First-principles data

Task: estimate the rev-vdW-DF2 result for a neutral Te-on-Se antisite (site 2 of 4) in HfZrSe2Te2 (P3m1) (48-atom cell).
Answer: density of states within about 0.4 eV of the Fermi energy 0.244 states/eV per atom

Task: estimate the r²SCAN+D3(BJ)-ATM result for a neutral vacancy on the Sn sublattice (V(Sn)) (site 2 of 3) in Sn5Ge11 (P-4m2) (32-atom cell, Sn-rich).
Answer: energy of formation 2.68 eV

Task: estimate the r²SCAN+rVV10 result for a sheet of MnSbTe (P3m1) (1 layer).
Answer: cleaving energy 0.60 J/m²

Task: estimate the PBEsol result for 3R-CuInO2.
Answer: a-axis length 3.309 Å and lattice parameter c 17.26 Å
In experiments on CuInO2 (R-3m), a = 3.292, c = 17.388 Å (diffraction).